Simulation summary

OFR2 gives MgSn5 in P-62m, no. 189 a volume of 25.2 Å³ per atom.

HISS gives CaLa2InO in P4/mmm, no. 123 a volume of 25.4 Å³ per atom.

r²SCAN+D3(BJ)-ATM gives RhPtZnSn in Pmmm, no. 47 a volume of 15.4 Å³ per atom.

PET-OMat-S (machine-learned potential) predicts that TaMo5 in Cmmm, no. 65 has a volume of 16.1 Å³ per atom.

r²SCAN+D4 gives CuSeO3 in P-1, no. 2 (at 6 GPa) (remark: not the ground state) a volume of 11.7 Å³ per atom. Experiment gives CuSeO3 (P21/c) at ambient pressure a volume of 13.36 Å³/atom (diffraction).

AM05 gives BaSrNb2O6 in Fm-3m a volume of 13.4 Å³ per atom.

r²SCAN+D4 gives dolomite-type CdMgC2O6 a volume of 10.2 Å³ per atom. In the lab, it shows a volume of 10.30 Å³/atom (diffraction).

PET-MAD-S 1.6 (machine-learned potential) gives CuGa2AsS2 in I-4m2, no. 119 a volume of 20.1 Å³ per atom.

optB88-vdW gives SnGe2 in Imm2, no. 44 a volume of 28.2 Å³ per atom.

SevenNet-0 (machine-learned potential) predicts that L21 NbRu2Al (uniaxial strain ε = -0.8% along [001]) has a volume of 14.9 Å³ per atom. Experiment gives unstrained NbRu2Al (Fm-3m) a volume of 14.43 Å³/atom (diffraction).

PBEsol gives La2Ni2GeSi in P-6m2, no. 187 a volume of 20.2 Å³ per atom.

HSE06 gives β-cristobalite SiO2 in I-42d, no. 122 (+1.6% (001) biaxial strain) a volume of 15.9 Å³ per atom. When unstrained SiO2 (P3221) is measured, the volume is 12.55 Å³/atom (diffraction).

HSE06+D3(BJ) gives Bi2S2Te in Cm, no. 8 a volume of 27.0 Å³ per atom.

MACE-MPA-0 (machine-learned potential) gives Ba2TiSnO6 in Fm-3m a volume of 13.8 Å³ per atom.

HSE06 gives In3AlAs3N in R3m, no. 160 a volume of 23.4 Å³ per atom.

r²SCAN predicts that YCoIn2 in Cmcm, no. 63 has a volume of 20.5 Å³ per atom.